First-principles data

Q: What does PBEsol give for an isolated sheet of W$_2$S$_3$Se (uniaxial strain ε$_{yy}$ = +0.5%, y in-plane and ⊥ shortest lattice vector)?
A: The energy relative to the unstrained cell is 0.268 meV/atom and the uniaxial stress, positive in tension is 0.702 N/m.

Task: estimate the PBEsol result for Sn$_3$VS$_7$Se (P3m1, no. 156) (remark: doubtful: it includes the strain energy of another functional's geometry).
Answer: formation energy -0.45 eV per atom

Task: estimate the PBEsol result for Hf$_2$Ba$_2$As$_3$Br$_3$ (P$\bar{6}$m2, no. 187).
Answer: density 6.724 g/cm³, mean distance to the nearest neighbour 2.853 Å, lattice constant a 7.029 Å, lattice constant c 6.326 Å and mean distance from the As site to its 2 nearest neighbours 2.632 Å

Q: What does SevenNet-l3i5 (machine-learned potential) give for AlIn$_4$N$_5$ (R$\bar{3}$m, no. 166)?
A: The volume is 12.1 Å³ per atom.

Q: What does PBEsol give for NbTa$_2$HfN$_4$ (P3m1, no. 156) (P3m1 configuration, 10% heteroatomic pairs)?
A: The density of states within about 0.4 eV of the Fermi level is 0.242 states/eV per atom and the energy relative to the P3m1 order with 20% unlike pairs is 9.269 meV/atom.

Q: What does PBE give for ScGe$_2$NbO$_8$ (I$\bar{4}$, no. 82) (remark: doubtful)?
A: The electron effective mass is 1.99 electron masses.

Q: What does PBE give for W2TiVO8 (Immm) (remark: not the ground state)?
A: The density of states within about 0.4 eV of the Fermi level is 0.386 states/eV per atom, the spin polarisation near the Fermi level is 22.42 %, the shear modulus (Hill average) is 115.5 GPa, the Young's modulus (Hill average) is 294.9 GPa, the largest spin moment on one atom is 1.332 μB and the Poisson's ratio (Hill average) is 0.277.

Q: What does PBE give for C14 Laves phase Re$_2$Y (with the lattice vectors of ZrRe$_2$)?
A: The mean distance to the nearest neighbour is 2.766 Å and the mean distance from the Y site to its 16 nearest neighbours is 3.137 Å.

Task: estimate the PET-OMat-S (machine-learned potential) result for MgCd$_3$S$_2$Se$_2$ (Cmm2, no. 35).
Answer: lowest optical phonon at the zone centre (negative if imaginary) 46.23 cm⁻¹

Task: estimate the PET-OMAD-S (machine-learned potential) result for Hf3Nb2C5 (R-3m) (at 2.5 GPa).
Answer: volume 11.6 Å³ per atom

Experiment gives unstrained Al2O3 (corundum, R-3c) a highest zone-centre phonon of 751 cm⁻¹ (ceramic, Raman backscattering).
Q: What does PBEsol give for theta-Al$_2$O$_3$ (-2% uniaxial strain parallel to [001]) (remark: without LO-TO splitting)?
A: The highest zone-center phonon is 843 cm⁻¹.

In the lab, unstrained Fe0.5Ni0.5 (alloy, Fm-3m) shows an ordered moment of 2.6 μB (for Fe, neutron diffraction and magnetometry).
Q: What does vdW-DF-cx give for FeNi (P2/m, no. 10) ([100]–[010] shear strain: +2.25%)?
A: The density of states within about 0.2 eV of the Fermi level is 0.823 states/eV per atom, the spin polarisation near the Fermi level is -58.67 % and the largest spin moment on one atom is 2.662 μB.